Calculated properties

Within r²SCAN+rVV10, Sr2Y3O3N2 [I4/mmm, No. 139] is found to have a shear modulus of 89 GPa and an E of 217 GPa.
Ta2Te3O14 [P2_1/c, No. 14] was studied in r2SCAN, where its shear modulus equals 101 GPa and its E equals 237 GPa.
Within r²SCAN+rVV10, Hf2BiH [P4/nmm] is found to have a shear modulus of 27 GPa and an E of 71 GPa.
orthorhombic Mo2C was studied in r2SCAN, where its shear modulus equals 156 GPa and its E equals 400 GPa. Experimentally, it has a shear modulus of 139 GPa (ultrasonic pulse-echo) and a Young's modulus of 351 GPa (ultrasonic pulse-echo).
Au8Ge5P11 [P1, No. 1] was studied in r2SCAN, where its shear modulus equals 39 GPa and its E equals 103 GPa.
Within r2SCAN, BaAcSiO3N [Pnma, No. 62] is found to have a shear modulus of 43 GPa.
PuCl5 [C2/c] was studied in r²SCAN+rVV10, where its shear modulus equals 8 GPa and its E equals 20 GPa.
Within r²SCAN+rVV10, La2GeTe [P4_2/mmc, No. 131] is found to have a shear modulus of 34 GPa and an E of 85 GPa.
Within LDA, La7Hf [Fm-3m, No. 225] is found to have a shear modulus of 20 GPa and an E of 51 GPa.
Ba5Bi2O2 [Pnma] was studied in r²SCAN+rVV10, where its shear modulus equals 15 GPa and its E equals 40 GPa.
Within r2SCAN, Li4Zn3S5 [P-4m2, No. 115] is found to have a shear modulus of 36 GPa and an E of 90 GPa.
Within r²SCAN+rVV10, Cd2GeTe4 [I-4] is found to have a shear modulus of 16 GPa and an E of 41 GPa.